Simulation summary

We ran r2SCAN on tetragonal NiIr₄ [No. 87] and found that its lattice constant a is 5.987 Å, its c lattice constant is 3.781 Å, its ρ is 20.28 g/cc, its nearest-neighbor distance averaged over all atoms is 2.661 Å and its separation of the closest pair of atoms is 2.658 Å.
When monoclinic AlHg₂CuTe₃Se [No. 7] is calculated with LDA, the calculated electronic band gap is 0.00 eV.
We ran LDA on tetragonal CuFe₂Zr₃ [No. 123] (remark: doubtful: it includes the strain energy of another functional's geometry) and found that its E_form is -0.16 eV atom⁻¹.
We ran r2SCAN on phosphorus replacing bismuth in trigonal CaMg₂AsBi [No. 156] (1 in 9) and found that its lattice constant a is 4.521 Å, its c lattice constant is 7.378 Å, its ⟨d⟩ from the doped site to its 7 NNs is 2.855 Å and its change in average atomic volume is -1.786 %.
When monoclinic Ga₂AlZr₆N₃ [No. 12] is calculated with MS1, the E_form is -1.14 eV atom⁻¹.
When Mg substituting for Co in PtCoO2 [R-3m] (1 in 7) is calculated with r2SCAN, the lattice constant a is 2.825 Å, the c lattice constant is 17.90 Å, the ⟨d⟩ from the doped site to its 6 NNs is 1.976 Å and the change in average atomic volume is 0.816 %.
We ran r2SCAN on tetragonal GaPt₆Cr [No. 123] and found that its lattice constant a is 3.909 Å and its c lattice constant is 7.794 Å.
When Zr substituting for Ti in TiRhCuSn [F-43m] (1 in 8) is calculated with TM, the calculated energy of the lowest unoccupied state relative to the highest occupied state is 0.030 eV.
We ran PBEsol on La2FeCoO6 [R-3] and found that its Voigt–Reuss–Hill shear modulus is 61.86 GPa, its Young's modulus (Voigt–Reuss–Hill average) is 167.6 GPa, its C11 is 272.5 GPa, its C12 is 165.3 GPa, its C13 is 136.2 GPa and its C33 is 312.4 GPa.
We ran LDA on a neutral germanium vacancy (site 2 of 2) in tetragonal ScGe₂TaO₈ [No. 82] (24-atom cell) and found that its total spin magnetic moment of the cell is 3.998 μB and its highest spin magnetic moment among all atomic sites is 0.607 μB.
When a slab model of the (112̄0) surface of ordered InP₀.₇₅Sb₀.₂₅ (about 11 Å thick ({110} on the underlying cubic axes), with Bi for the outermost Sb) is calculated with HSE06, the ionization energy is 5.06 eV.
When orthorhombic Bi₂Sn₂Ca [No. 63] is calculated with PET-MAD-S 1.6 (machine-learned potential) (remark: doubtful: it relaxed to a cell whose proportions differ from the given one's by over 8%; without LO-TO splitting), the maximum zone-center phonon frequency (no LO-TO splitting) is 176 1/cm.
When a (110)-oriented tetragonal Cu₇Ag surface [No. 123] (9.2 Å film) is calculated with r2SCAN, the nearest-neighbor distance averaged over all atoms is 2.479 Å, the geometric slab thickness excluding atomic radii is 8.076 Å and the separation of the closest pair of atoms is 2.435 Å.
In the lab, bulk GeO2 (rutile, P42/mnm) shows a band gap of 4.68 eV (10 K, optical absorption). When the (110) surface of beta-cristobalite-type GeO2 [I-42d] (7.2 Å film) is calculated with LDA, the calculated direct band gap is 2.324 eV.
When calcium replacing vanadium in wakefieldite (yttrium orthovanadate) (1 in 6) is calculated with PBEsol (remark: doubtful: the cell isn't fully relaxed), the total spin magnetic moment of the cell is 1.001 μB and the highest spin magnetic moment among all atomic sites is 0.521 μB.
When Cs2Al2P2O9 [P-1] is calculated with r2SCAN, the calculated largest E_g near the Fermi energy is 5.760 eV and the calculated energy of the lowest unoccupied state relative to the highest occupied state is 5.760 eV.